First-principles data

[r2SCAN] hexagonal InY2 (space group P6_3/mmc, No. 194), -1.2% uniaxial strain along [1-100]: mean transverse strain = 0.433 %
[r2SCAN+rVV10] monoclinic TlSiTe3 (space group C2/m, No. 12): lowest optical phonon at the zone centre (negative if imaginary) = 21.30 cm⁻¹
[HSE06] Mn4Fe2AlPb (space group I4/mmm): density of states within about 0.4 eV of the Fermi level = 0.310 states/eV per atom, spin polarisation near the Fermi level = -15.97 %, largest spin moment on one atom = 4.220 μB
[LDA] trigonal GaB2N2As (space group P3m1, No. 156): density of states within about 0.4 eV of the Fermi level = 0.133 states/eV per atom
[r2SCAN] Sn3SSe2 (space group C2/m): density = 5.738 g/cm³, mean distance to the nearest neighbour = 2.948 Å, lattice constant a = 21.88 Å, lattice constant b = 4.208 Å, lattice constant c = 7.274 Å, β of the conventional cell = 109.3 °
[HSE06] half-Heusler IrTiSb: formation energy = -1.1 eV per atom
[PBEsol] monoclinic barium carbonate (space group C2/m, No. 12): volume = 15 Å³ per atom [measured: BaCO3 (Pnma): volume 15.19 Å³/atom (diffraction)]
[r2SCAN] monoclinic Nb3TaB2C2 (space group Cm, No. 8): volume = 11 Å³ per atom
[TM] orthorhombic NiIrW2 (space group Pmmm, No. 47): volume = 14 Å³ per atom
[PBEsol] cubic YLaIn4 (space group F-43m, No. 216): resistivity at 300 K = 49 μΩ cm
[MACE-MPA-0 (machine-learned potential)] SrMgAgZn (space group R3m): lowest optical phonon at the zone centre (negative if imaginary) = 76.99 cm⁻¹
[rev-vdW-DF2] tetragonal silver metaborate (space group I-42d, No. 122): elastic Debye temperature = 554.3 K